Mg2Ge2Se3Te3 (Cm), (001)-plane biaxial strain: +2%
functional: rev-vdW-DF2
computed band gap: 0.00 eV

Hf6P3Se4S2 (C2/m)
functional: BEEF-vdW
energy of formation: -1.35 eV/atom

C8H8BrNSe2 (P21)
functional: PBEsol+D3
computed band gap: 1.38 eV

C5H4N2O3Se2 (P-1)
functional: HSE06+D3
computed smallest direct gap: 3.363 eV

Ag4Au5Zn (P2/m), uniaxially strained by +0.5% along [100]
functional: PET-MAD-S 1.6 (machine-learned potential)
volume: 17.3 Å³/atom

SrIrRhO6 (P-31m)
functional: HSE06
remark: doubtful: a missing or small moment may come from starting with too little spin, or none
largest spin moment on one atom: 0.487 μB

HfZrIr2Co2In2 (P-4m2)
functional: GGA-PBEsol
shear modulus (Hill average): 71.48 GPa
Young's modulus (Hill average): 190.5 GPa
elastic constant C11: 303.9 GPa
elastic constant C12: 106.0 GPa
elastic constant C13: 160.4 GPa
elastic constant C33: 247.4 GPa

A-type Ce2O3, (11-20)-plane biaxial strain: -1.5%
functional: GGA-PBEsol
volume: 14.5 Å³/atom
lab value: unstrained Ce2O3 (P321): volume = 15.80 Å³/atom (diffraction)

NaCaIrH6 (P42/mmc)
functional: GGA-PBEsol
static permittivity: 8.7

NaGaCl3Br (Cm)
functional: r²SCAN
remark: doubtful
hole mass (harmonic mean over directions): 2.094 m_e

CoPtCu5 (Cm)
functional: GGA-PBEsol
lattice constant a: 10.95 Å
lattice constant b: 2.611 Å
lattice constant c: 6.227 Å
density: 11.44 g/cm³
mean distance to the nearest neighbour: 2.496 Å
β of the conventional cell: 111.2 °

ordered TiBr2.5Cl0.5 (Amm2), same cell size and shape as Zr2Br5Cl
functional: HSE06+D3(BJ)
computed band gap: 1.90 eV

Rb3MnO4 (I-42m), 0.5 GPa
functional: DD-r2SCANH
net moment: 0.25 μB/atom

Pb4GeS5 (I4)
functional: mBEEF
hole mass (harmonic mean over directions): 0.225 m_e

C4H6O2 (Fdd2), 2 GPa
functional: r2SCAN+D3(BJ)
remark: doubtful
hole mass (harmonic mean over directions): 3.998 m_e

TiVGe4 (F222), (001)-plane biaxial strain: +1.6%
functional: optB88-vdW
density of states within about 0.2 eV of the Fermi level: 0.479 states/eV per atom

Sr2AuCd3 (Imm2)
functional: MS-PBEl
density of states within about 0.2 eV of the Fermi level: 0.651 states/eV per atom

MAX-phase Zr2InN, (0001)-plane biaxial strain: -0.8%
functional: HSE06
volume: 17.1 Å³/atom

Ca2CdPt4Ge3 (P-4m2)
functional: MS-B86bl
density of states within about 0.2 eV of the Fermi level: 0.500 states/eV per atom

brookite TiO2, shear strain of +4.5% between the [010] and [001] directions
functional: GGA-PBEsol
hole mass (harmonic mean over directions): 1.537 m_e
energy relative to the unstrained cell: 5.788 meV/atom
shear stress: 3.841 GPa
lab value: unstrained TiO2 (anatase, I41/amd): hole mass = 0.8 m_e (298 K)

K2TeBr4I2 (C2/m), (010) biaxial strain, ε∥ = -3%, ε⊥ = 0
functional: r²SCAN
computed smallest direct gap: 2.244 eV

ZnNiO2 (Pmmm)
functional: HSE06
energy of formation: -1.44 eV/atom

MoNi4 (I4/m), (110)-plane biaxial strain: +2%
functional: LAK
computed band gap: 0.00 eV
lab value: unstrained MoNi4 (I4/m): band gap = 0 eV (metallic, no gap)

Na2PdCl6 (R-3)
functional: PBEsol+DMFT
largest lasting moment of a d shell in the paramagnet: 0.033 μB
largest instantaneous moment of a d shell: 1.069 μB

MnFe3N4 (Pc)
functional: PBEsol+DMFT
largest lasting moment of a d shell in the paramagnet: 0.863 μB
largest instantaneous moment of a d shell: 2.123 μB
mass enhancement of the quasiparticles: 1.670

Pd5CdSb (P4/mmm)
functional: BEEF-vdW
energy of formation: -0.37 eV/atom

CaSb2O6 (P4/mmm)
functional: HSE06
computed smallest direct gap: 2.540 eV

MoCr4Al (F-43m)
functional: r²SCAN
Poisson's ratio (Hill average): 0.306
longitudinal speed of sound in a polycrystal: 7.266 km/s
transverse speed of sound in a polycrystal: 3.839 km/s
elastic Debye temperature: 548.2 K

TlAlW2O8 (P-3m1)
functional: AM05
computed smallest direct gap: 4.573 eV

TlFeF6 (R-3)
functional: GGA-PBEsol
remark: doubtful
hole mass (harmonic mean over directions): 1.849 m_e

Li6AsBi (P-6m2)
functional: r²SCAN
remark: without LO-TO splitting
top optical phonon: 458 cm-1

CrV3P4 (Pm), (001)-plane biaxial strain: +1%
functional: HSE06
volume: 12.8 Å³/atom